Computed values

Ti₅SiN₈ (I-4), neutral titanium vacancy defect (Vac_Ti) (site 1 of 2), 28-atom cell; LAK; calculated maximum gap around the Fermi energy: 0.954 eV; calculated HOMO-LUMO gap: 0.232 eV
ZnLiSb (Cmc2₁); DFT (PBEsol); calculated maximum gap around the Fermi energy: 0.353 eV; calculated HOMO-LUMO gap: 0.353 eV
NbScN₂Br₂, carbon replacing nitrogen (C_N) (site 2 of 2) in a sheet, 25% C; HSEsol (remark: doubtful); calculated maximum gap around the Fermi energy: 0.595 eV; total spin moment per cell: 0.333 μ_B; highest spin magnetic moment among all atomic sites: 0.128 μ_B
Mg3Cd5Se2Te6 (Cm); hybrid DFT (HSE06); calculated maximum gap around the Fermi energy: 1.527 eV; calculated HOMO-LUMO gap: 1.527 eV
ordered ZnS₀.₅Se₀.₅ (P3m1), arsenic replacing selenium (As_Se), under +3% of biaxial strain in the (0001) plane, 16.7% As; DFT (PBEsol); calculated maximum gap around the Fermi energy: 1.011 eV; calculated HOMO-LUMO gap: 0.000 eV
HfSiO₄ (F-43m), neutral hafnium vacancy defect (Vac_Hf), 24-atom cell; AM05; calculated maximum gap around the Fermi energy: 4.514 eV; calculated HOMO-LUMO gap: 0.050 eV; vs observed: undoped HfSiO4 (amorphous): band gap = 6.0 eV
MgZn2O3 (P3m1), F substituting for O (next to 3 Mg and 1 Zn), 1 in 12; DFT (PBEsol); calculated maximum gap around the Fermi energy: 0.930 eV; calculated HOMO-LUMO gap: 0.000 eV; vs observed: MgZn2O3 (alloy, P63mc): band gap = 3.99 eV (film, optical transmission)
ScYSi₂O₇ (C2/m); hybrid DFT (HSE06); calculated maximum gap around the Fermi energy: 6.587 eV; calculated HOMO-LUMO gap: 6.587 eV
Cd2Zn2S3Se (Pm), In substituting for Cd (next to 2 S and 2 Se), 25% In; DFT (PBEsol); calculated maximum gap around the Fermi energy: 0.596 eV; calculated HOMO-LUMO gap: 0.000 eV
AlGa₅As₆ (P3m1); PBEsol+D3; calculated maximum gap around the Fermi energy: 0.576 eV; calculated HOMO-LUMO gap: 0.576 eV
SnPtS4 (P-3m1), Sb substituting for Pt, 1 in 4; r2SCAN+rVV10 (remark: doubtful: the moment doesn't fit the electron count, so bands are partly filled on this k-mesh); calculated maximum gap around the Fermi energy: 0.803 eV; calculated HOMO-LUMO gap: 0.000 eV
anhydrite (CaSO₄) (Cmcm), neutral sulfur vacancy defect (Vac_S), 36-atom cell; DFT (r2SCAN); calculated maximum gap around the Fermi energy: 2.922 eV; calculated HOMO-LUMO gap: 1.913 eV
A-type Y2O3 (P-3m1), La substituting for Y, 1 in 18; DFT (PBEsol); calculated maximum gap around the Fermi energy: 4.000 eV; calculated HOMO-LUMO gap: 4.000 eV; vs observed: undoped Y2O3 (cubic, Ia-3): band gap = 5.6 eV
AlBaBO₃F₂ (P-62c), lanthanum replacing barium (La_Ba), 1 in 6; hybrid DFT (HSE06); calculated maximum gap around the Fermi energy: 7.790 eV; calculated HOMO-LUMO gap: 0.000 eV; total spin moment per cell: 1 μ_B; highest spin magnetic moment among all atomic sites: 0.632 μ_B; vs observed: undoped AlBaBO3F2 (P-62c): optical gap = 7.52 eV (UV absorption edge)
ordered Sn₀.₅Si₀.₅O₂ (Cmmm), neutral oxygen vacancy defect (Vac_O) (3-fold site), 24-atom cell; PBE0@PBE; calculated maximum gap around the Fermi energy: 4.183 eV; calculated HOMO-LUMO gap: 4.183 eV
BeBr₂ (C2/c); DFT (r2SCAN); calculated maximum gap around the Fermi energy: 5.859 eV; calculated HOMO-LUMO gap: 5.859 eV